Computed values

crystal  space group  system  theory  remark  result  experiment
NbO2  I4/mmm  -  HSE03  -  theoretical band gap Eg 0.0 eV  NbO2 (I41/a): band gap 0.88 eV
ordered GaP0.25As0.75  I-42m  -3% biaxial strain in the (001) plane  HSE06@PBE  -  theoretical band gap Eg 1.4 eV  GaP0.25As0.75 (alloy, F-43m): band gap 1.72 eV (film, photoluminescence)
PbTi2SnO6  P4/mmm  -  r2SCAN  -  theoretical band gap Eg 1.6 eV  -
rock-salt BaSe  -  -  LDA  -  isotropic Poisson ratio (VRH) 0.269; longitudinal sound velocity vl (polycrystalline) 3.826 km s⁻¹; polycrystalline transverse sound velocity 2.151 km s⁻¹; elastic-constant Debye temperature TD 219.6 K  -
PtCu2  P-3m1  -  vdW-DF-cx  -  E_form -0.1 eV per atom  -
GeO2  P41212  -  PET-MAD-S 1.6 (machine-learned potential)  -  C44 46.34 GPa  -
Cu2CaSiTe4  I-42m  -  PBEsol  -  effective mass of electrons 0.52 mₑ  -
TeGeO4  Cmmm  -  r²SCAN+rVV10  doubtful: it includes the strain energy of another functional's geometry  E_form -1.3 eV per atom  -
Ga3AlO6  R3  +3.6% uniaxial strain along [11-20]  PBEsol  doubtful  reciprocal of the direction-averaged inverse hole effective mass 1.447 mₑ  -
Pb4C3Ge  P-43m  -  PBE+D3(BJ)  -  electronic DOS in a window of about ±0.2 eV centered on the Fermi energy 0.135 states/eV per atom; G_Hill 35.28 GPa; aggregate Young's modulus Y (VRH) 88.57 GPa; C11 93.59 GPa; C12 43.61 GPa; C44 44.45 GPa  -
Al  Fm-3m  started as R-3m  EAM (force field)  -  atomic volume 17 Å3/atom  volume 16.60 Å³/atom (diffraction)
ordered Na2AuSb0.5As0.5  Amm2  +1.5% biaxial strain in the (100) plane  HSE06@PBE  -  theoretical lowest direct band-gap energy E_dir 0.767 eV  -
ordered Zn0.5Cd0.5O  P4/mmm  +1.2% biaxial strain in the (100) plane  PBEsol  -  lowest Γ-point phonon frequency excluding acoustic modes (imaginary reported as negative) -118.8 cm⁻¹  -
PbTiCl6  R3  +2% biaxial strain in the (0001) plane  LDA  -  theoretical band gap Eg 2.0 eV  -
MoAg  Cmmm  -  PBE  -  atomic volume 17 Å3/atom  -
FeCo3  Cmmm  -  MEAM (force field)  -  atomic volume 11 Å3/atom  -